Computed values

* ordered Ga₀.₂₅Al₀.₇₅As₀.₂₅Sb₀.₇₅ (R3m), neutral missing Sb atom (next to 1 Al and 3 Ga), supercell size: 32 atoms: r2SCAN meta-GGA computed energy separation between the highest filled and lowest empty states 0.000 eV
* Cu₂Ni, thin (010)-oriented layer, t ≈ 7 Å, outermost Cu atoms replaced with Au: DFT (PBE) work function φ 5.12 eV
* ordered AlTa₀.₅Nb₀.₅O₄ (P1): DFT (PBE) lattice parameter along the a axis 3.801 Å, cell parameter along the b axis 6.417 Å, unit-cell edge length c 6.523 Å
* Al7InN8 (P3m1): DFT (PBE) ρ 3.842 g/cm³, average nearest-neighbour interatomic distance 1.915 Å, lattice parameter along the a axis 6.365 Å, unit-cell edge length c 5.121 Å, In–neighbour distance averaged over the 4 closest atoms 2.120 Å, Al–neighbour distance averaged over the 4 closest atoms 1.917 Å
* L12 PbPt₃, neutral missing Pt atom, supercell of 32 atoms, under lead-rich conditions: DFT (PBEsol) formation energy 0.23 eV
* NbMoAl10 (R-3), Mn substituting for Mo, 1 in 4: SevenNet-l3i5 (machine-learned potential) ΔE_sub 0.79 eV
* alumotantite (AlO₄Ta), (010) slab, 5.6 Å thick layer: DFT (PBE) (remark: doubtful: it includes the strain energy of another functional's geometry) surface energy 0.79 J/m2
* Al₂InN₄Y (P2/m): DFT (PBEsol) volume per atom 10.8 A^3/atom
* Al2InGa3Sb6 (C2): r2SCAN meta-GGA (remark: doubtful: it includes the strain energy of another functional's geometry) alloy formation enthalpy from the C222 parent compounds InGaSb₂ and AlGaSb₂ -0.799 meV atom⁻¹
* ordered H₂Cd₀.₅Zn₀.₅O₂ (P2/m): MACE-MPA-0+D3(BJ) (machine-learned potential) lowest zone-center optical phonon frequency (negative if imaginary) 42.83 1/cm
* 3R-MoS₂ (R3m), free-standing 2D crystal, 3L: PBE+D3(BJ) (remark: doubtful) E_vac − E_CBM 4.32 eV; vs expt.: MoS2 (P63/mmc): electron affinity = 4 eV
* SnTaTe₄ (P2/m): PBE+D3(BJ) mean interlayer distance 6.273 Å
* Hg₆S₃Se₂Te (P3m1), P-on-S substitution (site 3 of 3), with 8.33% phosphorus: PBE+D3 (remark: doubtful) total spin magnetic moment of the cell 0.001 μ_B, max. atomic spin moment ms 0.000 μ_B
* W3MoSe6Te2 (Pm): PBE+D3(BJ) average electron effective mass 0.58 m₀
* In₃ScTe₄, thin (100)-oriented layer, with a thickness of about 8 Å: DFT-LDA E_vac − E_CBM 4.65 eV
* TaW3Se8 (P-6m2), P substituting for Se (site 2 of 4), 4.17% P: GFN1-xTB (tight binding) DOS within ~0.4 eV of EF 0.373 states/eV per atom
* Sn (P63/mmc), (0001) surface, 7.7 Å film, hydrogen-capped: DFT (PBE) film thickness t between the outermost non-hydrogen atom centers 4.650 Å, smallest separation between two non-hydrogen atoms 2.850 Å
* CNNb₂ (Imm2), B-on-C substitution, with 25% boron: LAK DOS within ~0.4 eV of EF 0.562 states/eV per atom
* Pb₃SSeTe (P3m1), (112̄0) slab, 6.5 Å thick layer: r2SCAN meta-GGA computed smallest direct gap 0.984 eV
* LiO₂Ti (I4₁/amd), (001) slab, 4.2 Å thick layer: DFT (PBEsol) DOS within ~0.2 eV of EF 0.316 states/eV per atom
* GeNiPdSi (Pmn2₁), (010) slab, 11.4 Å thick layer: DFT (PBE) surface energy 1.27 J/m2
* N₂NbZr (P6̄m2), (112̄0) slab, 6.1 Å thick layer: r2SCAN meta-GGA work function φ 3.85 eV
* InCu3O2 (R-3m): WC E_form -0.38 eV/atom
* cubic F₂Sr (Fm3̄m): DFT (PBEsol) volume per atom 15.9 A^3/atom; vs expt.: volume = 16.26 Å³/atom (diffraction)